Formula  Symmetry  Case  Functional  Remark  Result  experiment
α-Li2O  -  -2% biaxial strain in the (111) plane  rigid-ion Morse (force field)  -  energy relative to the unstrained cell 5.109 meV/atom; mean in-plane stress, positive in tension -5.128 GPa  -
cubic WAg  #221  -  MACE-MPA-0 (machine-learned potential)  -  volume 16.7 Å³/atom  -
tetragonal Sn2ZrTiO6  #123  -  LDA+U  -  hole mass (harmonic mean over directions) 0.350 m_e  -
orthorhombic GeSe  #62  on the lattice of GeS  DFT-LDA  doubtful: it relaxed to a cell whose proportions differ from the given one's by over 8%  theoretical band gap 0.00 eV  unstrained GeSe (Pnma): band gap 1.08 eV (powder, optical reflectance)
tetragonal Ag2AlGaSe4  #82  -  DFT-LDA  -  elastic constant C13 57.80 GPa; elastic constant C33 78.81 GPa; elastic constant C44 25.95 GPa; Poisson's ratio (Hill average) 0.362; longitudinal speed of sound in a polycrystal 4.128 km/s; transverse speed of sound in a polycrystal 1.919 km/s  -
trigonal HfZrTiN3  #156  +3% biaxial strain in the (0001) plane, other dimensions held  vdW-DF2  doubtful: the k-mesh, or the interpolation on it, may be too coarse  density of states within about 0.2 eV of the Fermi level 0.382 states/eV per atom  -
orthorhombic Au3Ag3In2  #25  -  PET-MAD-S 1.6 (machine-learned potential)  -  formation energy -0.02 eV/atom  -
cubic Ni3Pt  #221  on the lattice of Ni3Fe  DFT-LDA  doubtful  magnetic moment 0.42 μB/atom  unstrained Ni3Pt (Cu3Au type, Pm-3m): saturation moment per atom 0.415 μB (0 K, ordered state)
trigonal Li3LaBi2  #164  +1% biaxial strain in the (0001) plane  r²SCAN+D3(BJ)-ATM  -  volume 24.4 Å³/atom  unstrained Li3LaBi2 (P-3m1): volume 24.06 Å³/atom (200 K, diffraction)
rhombohedral GaAl3O6  #146  -1.5% biaxial strain in the (0001) plane  MACE-MPA-0 (machine-learned potential)  -  lowest optical phonon at the zone centre (negative if imaginary) 215.7 cm⁻¹  -
orthorhombic Y2PICl2  #47  on the lattice of Y2PBrCl2  DFT (PBEsol)  -  mean distance to the nearest neighbour 2.708 Å; mean distance from the I site to its 2 nearest neighbours 2.694 Å  -
β-Si3N4  -  -  PET-OMAD-S+D3(BJ) (machine-learned potential)  -  volume 10.4 Å³/atom  volume 10.39 Å³/atom (200 K, diffraction)